| formula | space group | system | functional | remark | result | measured |
|---|---|---|---|---|---|---|
| BSe | - | isolated sheet, bilayer, 180° twist, Se above a hollow site | DFT (LDA) | - | ionization energy 5.57 eV | - |
| MgZnS2 | P3m1 | 2 + 2 superlattice | r2SCAN+rVV10 | - | hole effective mass (harmonic mean over directions) 0.593 m₀ | - |
| Mn₂CoAl | #216 | - | TASK | - | net magnetization 2.06 Bohr magnetons per atom | net moment = 0.482 μB/atom (on a polycrystal) |
| CsKAgF₅ | #47 | (3+3) SL | DFT (LDA) | doubtful: it includes the strain energy of another functional's geometry | ΔE_f -2.19 eV/atom | - |